Computed values

Crystal; Space group; Case; measured; Functional; Remark; Result
GeO2; I41/amd; temperature: 300, grain: 20; GeO2 (P42/mnm): thermal conductivity = 52.9 W/(m K) (film, 1100 nm, along c, 300 K, time-domain thermoreflectance); r2SCAN; -; "max. principal κL (300 K, BTE, r2SCAN) 38.34 W/mK; isotope-pure κph at room temperature, averaged over directions (BTE, r2SCAN) 37.74 W/mK; 4ph scattering rate Γ_4ph normalised by the total rate for heat-carrying modes at room temperature (BTE with r2SCAN force constants) 3.7 %; Λ at κ_cum/κL = 0.5 (r2SCAN phonon BTE, 300 K) 93.7 nm; κL along a at room temperature (BTE, r2SCAN) 38.34 W/mK; κph(300 K) parallel to b from the Peierls–Boltzmann equation at the r²SCAN level 38.34 W/mK"
DyNi4B; P6/mmm, #191; (20-21) slab, non-spin-polarized; -; r2SCAN; -; surface formation energy 2.23 J m-2
Ag2CuO4; P21; -; -; r2SCAN+U; -; average volume per atom 12.1 Å³ per atom
BaCaLa2O2F6; R3m, #160; -; -; r2SCAN, Reuss's bound at 300 K; -; r2SCAN-calculated K_Reuss at room temperature 85.1 GPa
Ga; Ibam; no spin; Ga (phase not stated): band gap = 0 eV (a metal, no gap); r2SCAN; -; computed VBM–CBM gap 0.00 eV
Be2SeS; P-4m2; (112) surface; -; r2SCAN+rVV10; -; VBM depth below vacuum 6.44 eV
Sc2H2S; P-3m1, #164; -; -; r2SCAN; -; ΔEf -1.33 eV per atom
Be2SiAs2Te; I-4m2, #119; temperature: 300; -; Boltzmann equation in r2SCAN+rVV10; -; "average lattice thermal conductivity at room temperature (r2SCAN+rVV10) 77.6 W/mK; smallest principal value of the lattice thermal conductivity tensor at room temperature from the Boltzmann transport equation with r²SCAN 44.59 W/mK; ratio of maximum to minimum directional lattice thermal conductivity at room temperature from the Boltzmann transport equation with the r2SCAN functional 2.11; average relative linewidth ⟨Γ/ω⟩ at room temperature from the r2SCAN phonon Boltzmann equation 0.21 %; Wigner coherence term as a fraction of the total lattice thermal conductivity at room temperature (r2SCAN, Boltzmann transport) 0.06 %"
FeBe2Si; F-43m; (331) surface; -; r2SCAN; perhaps lowered by a distortion; surface formation energy 1.21 J m-2
Ca5CuO6; C2/m, #12; -; -; r2SCAN+U; -; "maximum local moment m_max 0.67 Bohr magnetons; magnetization 0.00 T; ferromagnetic stabilization energy relative to the lowest competing magnetic order -1 meV per magnetic atom"
MgTiWO6; R3, #146; -; -; r2SCAN; -; "maximum electromechanical coupling coefficient k_t² 33.6 %; largest d33 over all crystal orientations 61.3 pC/N; highest longitudinal piezoelectric stress constant 4.89 C/m²; maximum effective transverse piezoelectric coefficient e31,f 5.40 C/m²; maximum piezoelectric voltage constant g33 102.0 mV m/N; maximum piezoelectric energy-harvesting FOM (e31,f)²/(ε_0ε_r) 62.7 GPa"
Sr3BiF4; P4/mmm, #123; (102) slab; -; r2SCAN; -; vacuum work function 2.60 eV
TiV2Cl6; P-31m, #162; -; -; r2SCAN+U+rVV10; -; "density ρ 3.03 g cm⁻³; energy above the lowest-energy combination of other phases 2 meV per atom"
Re4RuAl3; P4/mmm, #123; -; -; PBEsol; -; magnetization M 0.00 Bohr magnetons per atom
Pb4La4Ti7O24; Cmce, #64; -; -; r2SCANh; -; ΔEf -3.10 eV per atom
Rb20Ge5O4; I222, #23; wavelength: 633, thickness: 10; -; PBEsol, from the optical spectrum; -; free-carrier plasma energy 1.44 eV
Li3Rh; Pnma, #62; -; -; a learned potential, on a structure that the potential relaxed and DFT didn't; -; "volume of the MLFF-optimized structure without DFT optimization 14.07 Å³ per atom; ΔEf with both energy and relaxation from an ML potential instead of DFT -0.044 eV per atom; MLIP energy above competing phases (MLIP-relaxed structure, no DFT relaxation) 19 meV per atom"
MoSe2; P-6m2; carriers: electrons; -; a model fitted to full electron-phonon transport (PBEsol, on bands fitted to HSE06's, with spin-orbit coupling); -; optimized power factor S²σ for electron doping (directional mean, model calibrated on full matrix elements) 31 μW/(cm K²)
Zr5Cu4; I4/mmm, #139; (109) slab; -; r2SCAN; -; vacuum work function 3.77 eV
Zr2TiS3Cl3; Pmmn, #59; -; -; r2SCAN+rVV10; -; average volume per atom 21.6 Å³ per atom
CuIn3P2Te2; P-4m2; -; -; HSE06; -; "computed Eg^dir 0.81 eV; computed band gap including spin-orbit coupling 0.63 eV"
NaTlGa2Te3; C2/m, #12; -; -; an optimally tuned hybrid (PBE-based); -; "optimally tuned short-range exact-exchange fraction 30.5 %; Wannier spread Ω of the orbital used for tuning 5.08 Å²"
SrSn2Sb2; R-3m, #166; -; -; HSE06; -; computed VBM–CBM gap 0.00 eV
SrCoSiH; P4/nmm; spin-orbit: if heavy; -; r2SCAN; -; 300 K resistivity of 8-nm-wide square nanowires from r2SCAN, corrected for spin-orbit interaction where applicable 46.6 μΩ·cm
Ti3TaO8; P-4m2; (100) surface; -; r2SCAN; -; surface formation energy 0.88 J m-2
LuYAl6; P4/mmm, #123; -; -; r2SCAN; -; average volume per atom 18.6 Å³ per atom
KNbS2; P63/mmc, #194; -; -; r2SCAN; -; "density ρ 4.05 g cm⁻³; energy above the lowest-energy combination of other phases -9 meV per atom; atomisation energy per atom 4.70 eV per atom"
ZrPt3; R-3m, #166; (10-11) slab; -; r2SCAN+rVV10; -; surface formation energy 2.50 J m-2
HoCu3CrTi3O12; R-3, #148; -; -; r2SCAN+U; -; "density ρ 6.15 g cm⁻³; energy above the lowest-energy combination of other phases 9 meV per atom"
AlSi4C4N; R3m; -; -; r2SCAN+rVV10; -; ΔEf -0.57 eV per atom
Ge2B2O7; P-1, #2; -; -; r2SCAN; -; computed VBM–CBM gap 3.99 eV
YCu2Si2; I4/mmm; -; -; r2SCAN; -; B0 125 GPa